{"formula": "HfZrCrN3", "sg": "Imm2", "case": "at 8 GPa", "xc": "PBE+rVV10L", "remark": "doubtful", "density of states within about 0.2 eV of the Fermi level [states/eV per atom]": 0.414}
{"formula": "C15 Ni2Ca", "case": "+2.4% biaxial strain in the (001) plane", "xc": "PBE", "density of states within about 0.2 eV of the Fermi level [states/eV per atom]": 0.948, "energy relative to the unstrained cell [meV/atom]": 7.026, "mean in-plane stress, positive in tension [GPa]": 3.084}
{"formula": "Sr3Hg3As2P", "sg": "P-6", "xc": "PBEsol+D3(BJ)", "density of states within about 0.2 eV of the Fermi level [states/eV per atom]": 0.384}
{"formula": "SnSi3Ge4", "sg": "P3m1", "xc": "LDA", "density of states within about 0.2 eV of the Fermi level [states/eV per atom]": 0.106}
{"formula": "Mo2W2TiHf", "sg": "Imm2", "case": "-2% biaxial strain in the (001) plane", "xc": "WC", "density of states within about 0.2 eV of the Fermi level [states/eV per atom]": 0.493, "energy relative to the unstrained cell [meV/atom]": 13.19, "mean in-plane stress, positive in tension [GPa]": -6.185}
{"formula": "Y4AgHg2Cd", "sg": "R-3m", "case": "on the lattice of Y4AgHg2In", "xc": "r2SCAN+SOC", "density of states within about 0.2 eV of the Fermi level [states/eV per atom]": 0.612}
{"formula": "SnCoMn", "sg": "P6_3/mmc", "xc": "optB86b-vdW", "density of states within about 0.2 eV of the Fermi level [states/eV per atom]": 0.756, "spin polarisation near the Fermi level [%]": -17.64, "largest spin moment on one atom [μB]": 2.889}
{"formula": "Bi5GaIn4", "sg": "I-4m2", "xc": "LDA", "remark": "doubtful", "density of states within about 0.2 eV of the Fermi level [states/eV per atom]": 0.092}
{"formula": "FeB3N4", "sg": "P-6m2", "xc": "r²SCAN", "density of states within about 0.2 eV of the Fermi level [states/eV per atom]": 0.153}
{"formula": "NbTaHfN3", "sg": "Imm2", "case": "+3.6% uniaxial strain along [001], other dimensions held", "xc": "PBE", "density of states within about 0.2 eV of the Fermi level [states/eV per atom]": 0.288, "energy relative to the unstrained cell [meV/atom]": 16.53, "uniaxial stress, positive in tension [GPa]": 12.83}
{"formula": "InAlO3", "sg": "Pm-3m", "case": "at 3 GPa", "xc": "PBE", "density of states within about 0.2 eV of the Fermi level [states/eV per atom]": 0.247}
{"formula": "ScBN2", "sg": "P-6m2", "case": "on the lattice of AlBN2", "xc": "LDA", "remark": "doubtful", "density of states within about 0.2 eV of the Fermi level [states/eV per atom]": 0.079}
{"formula": "Al4HgNiMn2", "sg": "Pmmm", "case": "on the lattice of Mn2NiZnAl4", "xc": "LDA", "density of states within about 0.2 eV of the Fermi level [states/eV per atom]": 0.532, "spin polarisation near the Fermi level [%]": -19.68, "largest spin moment on one atom [μB]": 2.493}
{"formula": "RuSc3C4", "sg": "Immm", "case": "-1% biaxial strain in the (001) plane", "xc": "PBEsol", "density of states within about 0.2 eV of the Fermi level [states/eV per atom]": 0.346, "energy relative to the unstrained cell [meV/atom]": 3.003, "mean in-plane stress, positive in tension [GPa]": -4.375}
{"formula": "TiTaAl2", "sg": "P4/mmm", "xc": "BLYP", "density of states within about 0.2 eV of the Fermi level [states/eV per atom]": 0.664}
{"formula": "NbHf2Sc", "sg": "Pmm2", "case": "-1% biaxial strain in the (001) plane", "xc": "MS2", "density of states within about 0.2 eV of the Fermi level [states/eV per atom]": 0.877, "mean Fermi velocity [10⁵ m/s]": 3.062, "energy relative to the unstrained cell [meV/atom]": 2.740, "mean in-plane stress, positive in tension [GPa]": -1.897}
{"formula": "InBSb2", "sg": "P-4m2", "xc": "LDA", "density of states within about 0.2 eV of the Fermi level [states/eV per atom]": 0.107, "shear modulus (Hill average) [GPa]": 31.97, "Young's modulus (Hill average) [GPa]": 82.54, "elastic constant C11 [GPa]": 104.5, "elastic constant C12 [GPa]": 35.36, "elastic constant C13 [GPa]": 49.89}
{"formula": "marcasite-type chromium diantimonide", "expt.": "ordered moment 1.94 μB (marcasite, for Cr, neutron diffraction)", "xc": "SCAN", "density of states within about 0.2 eV of the Fermi level [states/eV per atom]": 0.304, "spin polarisation near the Fermi level [%]": -31.33, "largest spin moment on one atom [μB]": 3.130}
{"formula": "Fe7Mn", "sg": "P2/m", "xc": "r²SCAN", "density of states within about 0.2 eV of the Fermi level [states/eV per atom]": 0.791, "spin polarisation near the Fermi level [%]": -54.88, "largest spin moment on one atom [μB]": 3.215}
{"formula": "V2ZrNbSi4", "sg": "Pmm2", "case": "at 12 GPa", "xc": "WC", "density of states within about 0.2 eV of the Fermi level [states/eV per atom]": 0.669}
{"formula": "chromium disulfide", "sg": "P-3m1", "xc": "LDA", "density of states within about 0.2 eV of the Fermi level [states/eV per atom]": 0.734, "mean Fermi velocity [10⁵ m/s]": 2.441, "spin polarisation near the Fermi level [%]": 83.71, "largest spin moment on one atom [μB]": 2.117}
{"formula": "NbBiP2I2", "sg": "P2/m", "case": "on the lattice of InNbP2I2", "xc": "LDA", "density of states within about 0.2 eV of the Fermi level [states/eV per atom]": 0.473}
{"formula": "MoB", "sg": "I41/amd", "case": "+2% biaxial strain in the (100) plane", "xc": "r²SCAN", "density of states within about 0.2 eV of the Fermi level [states/eV per atom]": 0.337, "energy relative to the unstrained cell [meV/atom]": 16.00, "mean in-plane stress, positive in tension [GPa]": 12.11}
{"formula": "rocksalt yttrium arsenide", "sg": "Fm-3m", "xc": "rSCAN", "density of states within about 0.2 eV of the Fermi level [states/eV per atom]": 0.081}